Simulation summary

TaW<sub>3</sub>(010) [Immm], 9.0 Å film
functional: LDA
remark: doubtful: it includes the strain energy of another functional's geometry
surface energy per unit area: 3.64 J m⁻²

BaRh<sub>2</sub>Zn(11-20) [R-3m], 11.1 Å film
functional: HISS+SOC
work function φ: 3.04 eV

ScCuGe [P-62m], In substituting for Ge (next to 6 Cu and 3 Sc), 11.1% In
functional: vdW-DF3-opt2
near-Fermi-level density of states (DOS, window half-width ≈ 0.4 eV): 0.296 states/eV per atom

CeIr<sub>2</sub>Sn<sub>2</sub>(100) [P4/nmm], 8.8 Å film
functional: PET-OMat-S (machine-learned potential)
surface energy per unit area: 0.70 J m⁻²

CoPd4Al5 [P4/mmm], (110) surface, 6.3 Å film
functional: PBEsol
computed E<sub>gap</sub>: 0.00 eV

V<sub>2</sub>HfTa<sub>2</sub>C<sub>5</sub> [R3m], neutral C vacancy (next to 6 Ta), 40-atom cell
functional: r2SCAN
average displacement of first-nearest-neighbor atoms away from the defect site: 0.029 Å
maximum change in position of a host atom: 0.124 Å

Hf<sub>3</sub>Pd<sub>5</sub> [P4/mmm]
functional: r2SCAN+rVV10
near-Fermi-level density of states (DOS, window half-width ≈ 0.4 eV): 0.498 states/eV per atom

Zr<sub>3</sub>O [R-3c]
functional: SCAN
near-Fermi-level density of states (DOS, window half-width ≈ 0.4 eV): 0.543 states/eV per atom

BeHgGeSe<sub>4</sub> [I-4], neutral Ge vacancy, 35-atom cell
functional: r2SCAN
average displacement of first-nearest-neighbor atoms away from the defect site: -0.322 Å
maximum change in position of a host atom: 0.591 Å

PbHfO<sub>3</sub> [C2/m]
functional: HSE06
V/N: 15.3 Å³/atom
lab value: PbHfO3 (Pbam): volume 13.97 Å³/atom (diffraction)

GeSb<sub>2</sub>SeTe<sub>3</sub> [Pm], freestanding sheet, 2 layers
functional: r2SCAN+rVV10
average nearest-neighbor distance ⟨d<sub>NN</sub>⟩: 2.896 Å
thickness excluding van der Waals radii: 25.05 Å
mean interlayer d-spacing: 13.96 Å

Mg<sub>2</sub>Rh<sub>5</sub>B<sub>2</sub>Ge [P4/mbm], substitutional Zn on the Mg site, 25% Zn
functional: r2SCAN+SOC
near-Fermi-level density of states (DOS, window half-width ≈ 0.4 eV): 0.213 states/eV per atom

WAs(110) [I4<sub>1</sub>md], 7.1 Å film
functional: MACE-MPA-0 (machine-learned potential)
surface energy per unit area: 1.23 J m⁻²

Fe<sub>4</sub>Co<sub>4</sub>Ni<sub>5</sub> [I4/m], neutral Fe vacancy, 26-atom cell, from the pure elements
functional: PBEsol
defect formation energy: 1.86 eV

Al4TiGeO10 [Amm2], Si substituting for Al (site 2 of 2), 25% Si
functional: LDA
remark: doubtful
total spin magnetic moment of the cell: 0.386 μB
largest local magnetic moment (spin contribution): 0.366 μB

ordered K<sub>0.25</sub>Na<sub>0.75</sub>NbO<sub>3</sub> [Im-3m]
functional: HSE06
mass density: 4.550 g/cc
average nearest-neighbor distance ⟨d<sub>NN</sub>⟩: 2.133 Å
unit-cell parameter a: 7.885 Å
K–neighbour distance averaged over the 12 closest atoms: 2.801 Å
Na–neighbour distance averaged over the 12 closest atoms: 2.783 Å

Hf<sub>2</sub>Ti<sub>3</sub>MoSi<sub>4</sub> [Pm]
functional: mBEEF
enthalpy of formation: -0.69 eV per atom

Mn<sub>3</sub>VCr<sub>3</sub>Ru [Pmmm]
functional: PBEsol
remark: doubtful
near-Fermi-level density of states (DOS, window half-width ≈ 0.4 eV): 1.034 states/eV per atom
spin polarization near E<sub>F</sub>: 38.10 %
Voigt–Reuss–Hill shear modulus: 86.88 GPa
Young's modulus (Voigt–Reuss–Hill average): 226.3 GPa
maximum zone-centre vibrational frequency of the computational cell: 326.2 cm^-1
largest local magnetic moment (spin contribution): 2.328 μB

Mg<sub>6</sub>RhBi<sub>2</sub>(10-10) [P-62m], 7.0 Å film
functional: r2SCAN+SOC
remark: doubtful: it includes the strain energy of another functional's geometry
surface energy per unit area: 0.47 J m⁻²

LiZrRhSn [F-43m], (110) surface, 4.5 Å film
functional: N12
electron affinity (EA): 2.68 eV

stannite Ag<sub>2</sub>ZnSnTe<sub>4</sub>
functional: r2SCAN+D3(BJ)
computed E<sub>gap</sub> (HOMO-LUMO): 0.000 eV

CuTiGe [I4/mmm], substitutional Bi on the Ge site, 1 in 18
functional: HSE06
substitution energy: 1.75 eV

CoCr<sub>2</sub>Se<sub>4</sub>(110) [C2/m], 6.8 Å film
functional: r2SCAN+rVV10
work function φ: 5.14 eV

La<sub>3</sub>InO [R-3m], substitutional Si on the In site, 1 in 7
functional: HSE06
near-Fermi-level density of states (DOS, window half-width ≈ 0.4 eV): 0.560 states/eV per atom